Simulation summary

trigonal BiNa₃ (P3̄c1), (101̄1) slab, t_film = 10.3 Å by r2SCAN meta-GGA => E_vac − E_CBM 3.01 eV
monoclinic F₂O₂W (Cc), atomically thin sheet, 1-layer by rev-vdW-DF2 => E_vac − E_CBM 6.91 eV
CuAlSe2 (P42/m), (101) surface, 4.2 Å film by HSE12 => E_vac − E_CBM 3.17 eV
monoclinic B₇N₄P₃ (Cm), atomically thin sheet, 2-layer slab by TASK (remark: doubtful) => E_vac − E_CBM 2.65 eV
orthorhombic Cd₂SeTe₂Zn (Cmc2₁), (100) slab, t_film = 19.8 Å by DFT-LDA => E_vac − E_CBM 4.55 eV
wurtzite AlP (P6₃mc), (112̄0) slab, t_film = 15.4 Å by revTPSS => E_vac − E_CBM 3.79 eV
tetragonal CSc₄Sn₂ (I4/mmm), (001) slab, t_film = 7.4 Å by HSE06 hybrid DFT => E_vac − E_CBM 3.34 eV
ordered Hf₀.₅Zr₀.₅S₀.₅Se₁.₅, atomically thin sheet by HSE06 hybrid DFT => E_vac − E_CBM 4.93 eV
Mn2SnF6 (P-31m), (11-20) surface, 5.5 Å film by r2SCAN meta-GGA => E_vac − E_CBM 2.39 eV
tetragonal ordered Cd₀.₈Hg₀.₂Te (I4̄m2), (100) slab, t_film = 9.2 Å by r2SCAN meta-GGA => E_vac − E_CBM 3.93 eV
orthorhombic Mg₂SSe₂Zn (Cmc2₁), (100) slab, t_film = 6.2 Å by HISS+SOC => E_vac − E_CBM 2.81 eV
Fe2PVO7, (010) film, about 8 Å thick ({11-20} on the underlying hexagonal axes), with S for the outermost O by HSE06 hybrid DFT => E_vac − E_CBM 4.83 eV
monoclinic AgBrH₃N (P2₁/m), (010) slab, t_film = 5.9 Å by rev-vdW-DF2 => E_vac − E_CBM 2.82 eV
trigonal BiKS₂ (P3̄m1), (101̄0) slab, t_film = 14.0 Å by DFT (PBEsol) => E_vac − E_CBM 3.55 eV
ordered In₀.₇₅Ga₀.₂₅Te₀.₇₅Se₀.₂₅, atomically thin sheet by PBEsol+D3(BJ) (remark: doubtful) => E_vac − E_CBM 4.28 eV
rhombohedral AuBrCa₂O₂ (R3̄m), (112̄0) slab, t_film = 7.5 Å by HISS+SOC => E_vac − E_CBM 1.51 eV
In2GaAl2As5 (C2), (100) surface, 9.2 Å film by r²SCAN-L => E_vac − E_CBM 3.61 eV
Ag2TeI4 (I4/m), (100) surface, 12.0 Å film by SCAN+rVV10 => E_vac − E_CBM 5.06 eV
trigonal As₂AuLaZn (P3m1), (112̄0) slab, t_film = 4.3 Å by r²SCAN+SOC => E_vac − E_CBM 2.87 eV
orthorhombic AgBi₃Br₂O₄ (Amm2), (110) slab, t_film = 7.8 Å by DFT (PBEsol) => E_vac − E_CBM 3.46 eV
monoclinic Sb₃ScSe₄Te₂ (Pm), atomically thin sheet, 1-layer by r²SCAN+D3(BJ) (remark: doubtful) => E_vac − E_CBM 3.67 eV
rhombohedral BiNaRbTl (R3m), (112̄0) slab, t_film = 5.3 Å by HSE06 hybrid DFT => E_vac − E_CBM 1.67 eV
Rh2O3(II)-type Ga₂O₃, (100) slab, t_film = 3.7 Å by HISS => E_vac − E_CBM 3.77 eV [expt.: Ga2O3 (C2/m): electron affinity 4 eV (single crystal, (100) face, photoemission spectroscopy)]
tetragonal BiO₈V₂Y (I4̄m2), (100) slab, t_film = 3.6 Å by HSE06 hybrid DFT => E_vac − E_CBM 3.21 eV
CdS (R3m), (11-20) surface, 6.2 Å film by DFT (PBEsol) => E_vac − E_CBM 4.07 eV [expt.: CdS (P63mc): electron affinity 4.8 eV (single crystal, photoemission)]
monoclinic Ba₃MoO₆ (C2/m), (010) slab, t_film = 12.1 Å by HSE06 hybrid DFT (remark: doubtful: the cells may differ in a second way, such as a distortion that only some of them made, so their differences needn't come from the stated change) => E_vac − E_CBM 1.63 eV
Hg2Zn3Se3Te2 (Cm), (010) surface, 6.3 Å film by N12-SX => E_vac − E_CBM 3.56 eV
trigonal ordered InTe₀.₅Se₀.₅ (P3̄m1), atomically thin sheet, 2-layer slab by r²SCAN+D3(BJ) => E_vac − E_CBM 4.47 eV
Hf2TiO6 (P42/mnm), (001) surface, 18.7 Å film by DFT (PBEsol) => E_vac − E_CBM 2.17 eV
rhombohedral Se₂Te (R3̄m), atomically thin sheet, 2-layer slab by DFT-LDA => E_vac − E_CBM 5.36 eV
CaCl₂O₂Pb₂, neutral O monovacancy (VO) in a sheet, 35-atom simulation cell by HSE06 hybrid DFT => E_vac − E_CBM 2.86 eV
rhombohedral ordered In₀.₈Ga₀.₂As (R3m), (112̄0) slab, t_film = 8.5 Å by DFT (PBEsol) => E_vac − E_CBM 4.04 eV